| compound | space group | system | method | remark | result | observed |
|---|---|---|---|---|---|---|
| Pt3TeS2Se3 | - | sheet | r²SCAN+SOC | - | calculated largest spacing between adjacent energy levels near the Fermi level 1.307 eV; calculated HOMO-LUMO energy gap ΔEHL 1.307 eV | - |
| Zr2O | No. 164 | N on the O site, 1 out of 9 | DFT-LDA | doubtful: it includes the strain energy of another functional's geometry | ΔE_sub 1.54 eV | - |
| Zr3GaN | Cmcm | O substituting for N, 1 in 6 | DFT (PBEsol) | - | D(E) averaged from about 0.4 eV below to about 0.4 eV above EF 0.595 states/eV per atom | - |
| La3TiSb5 | No. 193 | Ga on the Sb site (8-fold site), 1 out of 20 | r²SCAN+SOC | - | D(E) averaged from about 0.4 eV below to about 0.4 eV above EF 0.381 states/eV per atom | - |
| ordered In0.5Al0.5Sb | No. 8 | Si on the In site, 1 out of 9 | DFT (PBEsol) | - | D(E) averaged from about 0.4 eV below to about 0.4 eV above EF 0.403 states/eV per atom | - |
| Hf3Ti4N7 | No. 107 | - | rev-vdW-DF2 | - | D(E) averaged from about 0.4 eV below to about 0.4 eV above EF 0.406 states/eV per atom | - |
| Y6Si2AsTe3 | No. 2 | neutral Te-site vacancy (site 2 of 2), 36-site supercell, all Δμ = 0 relative to the elemental phases | r2SCAN meta-GGA | - | defect formation enthalpy ΔHf 4.25 eV | - |
| CeZn5 | P6/mmm | neutral H interstitial, 36-atom cell | DFT (PBEsol) | - | largest local spin magnetic moment μ_spin 0.508 Bohr magnetons | - |
| LaOs2B2 | No. 70 | neutral Xe in an interstitial position, cell size N_atoms = 30 | r2SCAN meta-GGA | - | D(E) averaged from about 0.4 eV below to about 0.4 eV above EF 0.305 states/eV per atom | - |
| HfZrCN | P3m1 | (11-20) surface, 4.8 Å film | r2SCAN meta-GGA | - | calculated band-gap energy 0.00 eV | - |
| Ag3Cu3P2S8 | No. 1 | Pb on the Ag site (site 3 of 3), 1 out of 6 | vdW-DF2 | - | calculated largest spacing between adjacent energy levels near the Fermi level 0.526 eV; calculated HOMO-LUMO energy gap ΔEHL 0.120 eV | undoped Ag1.5Cu1.5PS4 (alloy, Pmn21): band gap 2.37 eV (diffuse reflectance) |
| InGa4As3Sb2 | No. 160 | - | PET-OMAD-S (machine-learned potential) | - | cell volume per atom 26.1 Å^3/atom | - |
| CaLa2Pd(100) surface | No. 62 | 11.1 Å thick | r2SCAN meta-GGA | - | D(E) averaged from about 0.2 eV below to about 0.2 eV above EF 1.187 states/eV per atom | - |
| Ag2CdSnS4 | Pmn21 | - | PET-OMAD-S (machine-learned potential) | - | Debye temperature derived from elastic moduli 205.1 K | - |
| Sc5Rh6Ga | No. 71 | neutral Sc-site vacancy (site 2 of 3), cell size N_atoms = 24 | r2SCAN meta-GGA | doubtful: the result may have an error that comes from the set-up or the analysis | average outward relaxation of the first-neighbor shell around the defect -0.038 angstrom | - |
| U2Pt2In | P42/mnm | - | r2SCAN meta-GGA | - | magnetization M 0.81 μ_B/atom | - |
| LaYSbO2 | I4mm | neutral Sb vacancy, 25-atom cell, from the pure elements | r2SCAN meta-GGA | doubtful: the cell's symmetry or starting geometry may have kept it from a lower structure | defect formation enthalpy ΔHf 1.11 eV | - |
| Pb4Sn4Se2Te3S3 | No. 6 | - | sX-LDA | doubtful: the gap is so narrow that the bands may be crossed or inverted | calculated band-gap energy 0.13 eV | - |
| Ba4Sb3 | No. 220 | neutral Ba-site vacancy, Ba-rich limit, 28-atom supercell | rSCAN | doubtful: it includes the strain energy of another functional's geometry | defect formation enthalpy ΔHf 3.88 eV | - |
| InAl3P3Sb | No. 160 | Zn on the Al site (next to 4 P), 1 out of 12 | r²SCAN+D3(BJ)-ATM | - | ΔE_sub 0.86 eV | - |
| SrMgPtGa2 | No. 5 | Ba on the Sr site, 1 out of 5 | r²SCAN+D3(BJ)-ATM+SOC | - | D(E) averaged from about 0.4 eV below to about 0.4 eV above EF 0.464 states/eV per atom | - |
| Ge3Si6C | R3m | (11-20) surface, 5.6 Å film | r2SCAN meta-GGA | doubtful: the cells may differ in a second way, such as a distortion that only some of them made, so their differences needn't come from the stated change | surface energy σ 1.04 J/m2 | - |
| V3FeGaSe8 | No. 160 | neutral Se-site vacancy (next to 1 Fe, 1 Ga and 2 V), 26-site supercell, all Δμ = 0 relative to the elemental phases | PET-OMat-S (machine-learned potential) | - | defect formation enthalpy ΔHf 2.06 eV | - |
| CoPd3Ni4 | I4/mmm | - | DFT (PBEsol) | - | cell volume per atom 12.1 Å^3/atom | - |